Computed values

| formula | symmetry | case | functional | result | expt. |
|---|---|---|---|---|---|
| SnSi7 | P3m1 | +2.4% uniaxial strain along [0001] | r²SCAN | lattice parameter a 3.910 Å; cell length c 13.35 Å; volumetric mass density 2.962 g/cm³; mean distance to the closest neighbouring atom 2.407 Å; d_min(Si–first shell) 2.385 Å; longest Si bond length in the first coordination shell 2.645 Å | - |
| CaAgFeF6 | P-31c | - | r²SCAN | largest on-site spin moment 4.290 Bohr magnetons | - |
| Pt2Se3Te | P-3m1 | ε_biax = +1% in the (0001) plane | r2SCAN+D3(BJ) | lattice parameter a 3.861 Å; cell length c 20.09 Å; volumetric mass density 9.664 g/cm³; mean distance to the closest neighbouring atom 2.574 Å; d_min(Pt–first shell) 2.545 Å; longest Pt bond length in the first coordination shell 2.657 Å | - |
| GaAl2N3 | Cm | Cm order with 44% unlike pairs | PBE | calculated minimum direct energy gap 3.149 eV | GaAl2N3 (alloy, P63mc): band gap 4.87 eV (film, optical transmittance and reflectance) |